Simulation summary

Q: What does r2SCAN+rVV10 give for CaBi2F12 in P-1, triclinic?
A: The me* is 1.20 m_e.

Q: What does HSE give for CsAuPSeS2 in C2/m?
A: The calculated energy band gap is 2.38 eV.

Task: estimate the r²SCAN result for Nb3Ni6Al2 in Im-3m, cubic.
Answer: real relative permittivity (n² − k²) at 633 nm -1.9 and dielectric loss factor ε″ at 633 nm wavelength 35

Q: What does r²SCAN give for Sc2Co12As7 in P-6, hexagonal?
A: The ρλ along the worst axis is 48.4 ×10⁻¹⁶ Ω m² and the current spin polarization is 62 %.

Task: estimate the r²SCAN result for HfAu9 in C2/m, monoclinic.
Answer: average interband contribution to Im(ε) in the 800–2500 nm range 45

Task: estimate the r2SCAN shifted to the HSE06 gap result for Sc2TiO5 in Cmc21, orthorhombic.
Answer: absorption threshold for vertical transitions at α = 1 μm⁻¹ 5.04 eV, calculated absorption onset relative to the band gap 0.06 eV, absorption threshold for vertical transitions at α = 10 μm⁻¹ 5.42 eV, direct absorption coefficient at 589 nm 0.00 per μm and theoretical maximum power conversion efficiency of a 0.5 μm thick solar cell from direct absorption 0.0 %

Task: estimate the r2SCAN+rVV10 result for KLiTe in P4/nmm, tetragonal.
Answer: average volume of potassium atoms by Bader partitioning 23.4 Å3, average volume of lithium atoms by Bader partitioning 4.1 Å3 and average volume of tellurium atoms by Bader partitioning 60.8 Å3

Task: estimate the r²SCAN result for C14 Laves phase LuOs2 (remark: metallic, and in good metals electrons carry most of the heat).
Answer: Pugh's ratio B/G 4.03, longitudinal sound velocity 4.23 km/s, sound velocity vT (shear mode) 1.82 km/s, mean sound velocity vm 2.06 km/s, θD 237 K and glass limit of κ_lat 0.66 W/m-K
In the lab, it shows a Debye temperature of 270 K (hexagonal Laves C14, MgZn2-type, calorimetric, low-temperature heat capacity).

Q: What does r2SCAN+rVV10 shifted to the HSE06 gap give for Tl3CePm2S6 in C2/m?
A: The static refractive index n(0) is 2.37, the high-frequency dielectric constant is 5.61, the real refractive index (589 nm) is 2.46, the Δn (long-wavelength limit) is 0.018, the refractive-index anisotropy at 589 nm is 0.017 and the absorption threshold for vertical transitions at α = 1 μm⁻¹ is 2.75 eV.

Task: estimate the r²SCAN result for Rb2LiLa(BO3)2 in P21/c, monoclinic.
Answer: La NQCC (absolute value) 71.8 MHz and highest La NQR frequency 15.1 MHz

Q: What does r2SCAN+rVV10 give for Ra4SnI4 in C2/m?
A: The Sn 5s PDOS per atom integrated over occupied states is 1.7, the centre of gravity of the occupied Sn 5s states with respect to the top of the valence band is -5.86 eV, the Sn 5p PDOS per atom integrated over occupied states is 4.5, the centre of gravity of the occupied Sn 5p states with respect to the top of the valence band is -0.44 eV, the I 5p PDOS per atom integrated over occupied states is 5.8 and the centre of gravity of the occupied I 5p states with respect to the top of the valence band is -4.27 eV.

Q: What does r2SCAN+rVV10 give for Na2TlBiBr6 in R3, rhombohedral?
A: The volume per atom is 32.9 Å³ per atom.